Simulation summary

SiGe (C2/c), under an applied pressure of 1 GPa by DFT-r2SCAN (remark: doubtful) → electron effective mass m* 0.26 m₀
2H-tungsten diselenide (P6$_3$/mmc) by GFN1-xTB (tight binding) → electron effective mass m* 0.56 m₀
trigonal tellurium (P3$_1$21), strained +4.5% in shear between [1$\bar{1}$00] and [0001] by PET-OMAD-S+D3(BJ) (machine-learned potential) (remark: doubtful: it relaxed to a cell whose proportions differ from the given one's by over 8%) → strain energy E$_s$ 5.025 meV atom⁻¹, shear stress 1.295 GPa
NbWS$_4$ (Cmmm) by DFT-r2SCAN (remark: doubtful: it includes the strain energy of another functional's geometry) → ΔE$_f$ -0.7 eV per atom
Cr3Hf3C4 (P-3m1), at 5 GPa by DFT-PBEsol → mean atomic volume 12 Å³ per atom
K$_3$ScF$_2$Cl$_4$ (I4/mmm) by PET-MAD-S 1.6 (machine-learned potential) → lowest q = 0 optical phonon frequency ν$_{opt}$ (minus sign if imaginary) -43.43 1/cm
In$_2$Ga$_4$Se$_3$S$_3$, sheet, +6% uniaxial strain along the shortest lattice vector by DFT-PBEsol (remark: doubtful) → shortest Ga nearest-neighbour distance 2.305 Å
Nb2Zr3Al (R32) by PET-OMat-S (machine-learned potential) → C$_{11}$ -379.1 GPa, C$_{12}$ 608.0 GPa, C$_{13}$ 88.56 GPa, C$_{33}$ 174.5 GPa, C$_{44}$ 18.80 GPa
anatase titania (I4$_1$/amd), (001) biaxial strain, ε = +2% by r2SCAN+D3(BJ) → mean atomic volume 11 Å³ per atom [measured: unstrained TiO2 (I41/amd): volume 12.01 Å³/atom (diffraction)]
Se (C2/m), at 3 GPa by DFT-PBE → mean atomic volume 22 Å³ per atom [measured: Se (P21/c) at ambient pressure: volume 29.25 Å³/atom (150 K, diffraction)]
CsPbBr$_2$Cl (P4/mmm), (110) biaxial strain, ε = -1% by AM05 → lowest q = 0 optical phonon frequency ν$_{opt}$ (minus sign if imaginary) -50.03 1/cm
MgCdZn$_2$S$_4$ (Cm) by DFT-PBEsol (remark: without LO-TO splitting) → highest phonon wavenumber at q = 0 (without LO–TO splitting) 361 1/cm
ferroelectric orthorhombic zirconium dioxide by WC → calculated band gap 3.9 eV [measured: ZrO2 (monoclinic, P21/c): band gap 5.83 eV (direct)]
rocksalt lead(II) selenide by optB88-vdW → mean atomic volume 30 Å³ per atom [measured: volume 28.67 Å³/atom (298 K, diffraction)]
gallium(III) phosphide (GaP) (I$\bar{4}$m2) by DFT-PBEsol → DOS near E$_F$ (about ±0.2 eV) 0.337 states/eV per atom, average Fermi velocity 11.84 10⁵ m/s
Ba2YNbO6 (Fm-3m), +1.5% uniaxial strain along [111] by mBJ (remark: doubtful) → electron effective mass m* 0.88 m₀
LiZn$_4$PBi$_2$ (P4/mmm), under an applied pressure of 4.5 GPa by DFT-PBEsol → unit cell dimension a 4.086 Å, cell length c 11.37 Å, density 6.279 g cm⁻³, average nearest-neighbor distance 2.505 Å, shortest Zn nearest-neighbour distance 2.477 Å, maximum distance from Zn to its first-shell neighbors 2.889 Å
CdCoF$_4$ (Cmmm), strained +3% in shear between [001] and [100] by DFT-PBEsol → magnetic moment per atom 0.5 μB per atom
Cu$_2$GaAlO$_4$ (P$\bar{3}$m1), (0001) biaxial strain, ε = +1% by MACE-MPA-0 (machine-learned potential) → lowest q = 0 optical phonon frequency ν$_{opt}$ (minus sign if imaginary) 60.70 1/cm
Y2FeO4 (Pbca) by PBE+U → unit cell dimension a 5.559 Å, lattice parameter b 5.827 Å, cell length c 11.46 Å
YbPd$_2$Pb$_2$ (I4/mmm), under an applied pressure of 3 GPa by DFT-PBEsol → mean atomic volume 23 Å³ per atom
CuMnP (P4/nmm), uniaxially strained by +2.4% along [100] by DFT-PBE → cell length c 6.143 Å, density 6.527 g cm⁻³, average nearest-neighbor distance 2.307 Å, shortest Mn nearest-neighbour distance 2.249 Å, maximum distance from Mn to its first-shell neighbors 2.249 Å, mean strain normal to the load axis -0.519 %
vanadium diselenide (VSe$_2$), sheet by DFT-PBEsol → largest single-site spin moment (m$_{max}$) 0.867 μB
Pb$_7$S$_4$Se$_3$ (R$\bar{3}$m), R$\bar{3}$m ordering, 29% unlike pairs by DFT-PBEsol → ΔE$_f$ -0.6 eV per atom